First-principles data

Crystal, Space group, System, Method, Mean atomic volume [Å3/atom], observed
K2NiF4-type dicalcium silicate, -, -, rigid-ion Morse (force field), 11, Ca2SiO4 (P21/c): volume 12.36 Å³/atom (diffraction)
Ag3Sb11, Cm, -, DFT-r2SCAN, 34, -
SrTa2O6 (strontium metatantalate), #123, -, mBEEF, 14, SrTa2O6 (Pnma): volume 13.12 Å³/atom (diffraction)
HfTiN2O, I4mm, -0.8% biaxial strain in the (110) plane, DFT-r2SCAN, 15, -
Rh2Ni2Mg3In, #69, "biaxial ε∥ = -1.5%, (100) plane", HSE03, 14, -
MgCdHgZnTe4, #6, -, r²SCAN-L, 33, -
Ni2Ag3, R-3m, -, DFT-r2SCAN, 15, -
HfZrInAl, #99, -, MS2, 20, -
Sr2Bi2O7, Imma, -2.4% uniaxial strain along [001], DFT-PBEsol, 15, -
ScV5, #65, -, DFT-PBEsol, 14, -
LiPd2Au9, #164, -, DFT-r2SCAN, 17, -
Mg4SSe2Te, #160, -, AM05, 27, -
In2GaTe3, #164, "biaxial ε∥ = -1%, (0001) plane", DFT-r2SCAN, 28, -
SiSn, #186, -, DFT-PBEsol, 27, -
AgPbTeF, #129, at p = 1.5 GPa, rev-vdW-DF2, 23, -
HfSe2 (hafnium diselenide), #166, -, PET-OMAD-S+D3(BJ) (machine-learned potential), 23, -
Sc3In2GaN6, #164, -, PET-OMAD-S (machine-learned potential), 11, -
wurtzite aluminum nitride, -, -, MEAM (force field), 10, volume 10.43 Å³/atom (diffraction)
fergusonite lutetium niobate, #15, "biaxial ε∥ = +1%, (001) plane", PBEsol0+SOC, 12, -
BaYAgS2Se, #63, -, DFT-PBEsol, 25, -
ScCuAl2, #12, -, PET-MAD-S 1.6 (machine-learned potential), 16, -
ZnTe (zinc telluride), #136, -, rev-vdW-DF2, 31, ZnTe (F-43m): volume 28.22 Å³/atom (diffraction)
ZnAl2SiN4, #121, -, BEEF-vdW, 11, -
Ga3InAsSb2P, #6, -, r²SCAN+SOC, 26, -
ZnCd3Te4, #38, -, vdW-DF2, 38, -
indium monotelluride-II, -, -, SCAN, 30, volume 29.22 Å³/atom (diffraction)
Au5Pb, #155, -, DFT-HSE06, 19, -
TaNbMo8, #2, -, DFT-HSE06, 16, -
BaPtSnSi2, #107, -, optB86b-vdW, 22, -
LaZn2Al2, #139, -, DFT-r2SCAN, 20, volume 20.29 Å³/atom (diffraction)
YIr2Sn, I4/mmm, -, DFT-HSE06, 18, -
CsInS2, #119, -, DFT-HSE06, 30, -